DFT results

Crystal, Symmetry, Case, Method, Remark, Result, observed
InSeO₃F, "P2₁/m, No. 11", -, r²SCAN, -, hole mass (harmonic mean over directions) 1.525 m_e, -
B₃Al₂P₄As, "R3m, No. 160", -, PET-MAD-S 1.6 (machine-learned potential), -, formation energy -0.25 eV per atom, -
AlGa₂P₃, "I4̄m2, No. 119", (001)-plane biaxial strain: -0.75%, TM, -, "energy relative to the unstrained cell 1.007 meV/atom; mean in-plane stress, positive in tension -0.883 GPa", -
AgCs₂Cl₇, "I4/mmm, No. 139", uniaxially strained by +2.4% along [001], r²SCAN, -, "energy relative to the unstrained cell 1.854 meV/atom; uniaxial stress, positive in tension 0.755 GPa", -
Ga₂PtRhTi₂, "P6̄m2, No. 187", (0001)-plane biaxial strain: +1.6%, r²SCAN, without LO-TO splitting, highest zone-center phonon frequency 303 cm⁻¹, -
WSrF₆, "P312, No. 149", -, PET-MAD-S 1.6 (machine-learned potential), -, lowest optical phonon at the zone centre (negative if imaginary) 45.51 cm⁻¹, -
AlN, "Fm3̄m, No. 225", uniaxially strained by +1.6% along [111], LDA, -, volume 8.2 Å³ per atom, unstrained AlN (P63mc): volume = 10.43 Å³/atom (diffraction)
NaK₂H₂F, "Cm, No. 8", -, r²SCAN, without LO-TO splitting, highest zone-center phonon frequency 912 cm⁻¹, -
RhBr₃, "C2/m, No. 12", -, rev-vdW-DF2, -, lowest optical phonon at the zone centre (negative if imaginary) 74.64 cm⁻¹, -
monoclinic WZnO₄, -, "+2% uniaxial deformation along [010], cell otherwise fixed", r²SCAN, without LO-TO splitting, highest zone-center phonon frequency 891 cm⁻¹, "unstrained WZnO4 (wolframite, P2/c): highest zone-centre phonon = 906.9 cm⁻¹ (highest Raman-active mode (Ag); infrared modes not listed, Raman spectroscopy)"
MoCoRh5Ge, Pmmm, -, HSE06, -, formation energy -0.24 eV per atom, -
VTl₃Se₄, "I4̄3m, No. 217", (111)-plane biaxial strain: +4.5%, GGA-PBEsol, -, volume 29.2 Å³ per atom, -
SeO2, P42/mbc, +2.25% shear strain between [110] and [001], HSE06+D3(BJ), -, calculated smallest direct gap 5.451 eV; energy relative to the unstrained cell 0.204 meV/atom; shear stress 0.202 GPa, -
Hg₃NBr₃, "Pm, No. 6", -, AM05, -, bulk modulus 27 GPa, -
ordered Mg₀.₆Zn₀.₃Cd₀.₁, "Cm, No. 8", -, HSEsol, -, calculated band gap 0.00 eV, -
2H delafossite AlAgO₂, -, -, r²SCAN, without LO-TO splitting, highest zone-center phonon frequency 807 cm⁻¹, "AlAgO2 (3-layer polytype, R-3m): highest zone-centre phonon = 711 cm⁻¹ (powder, Raman)"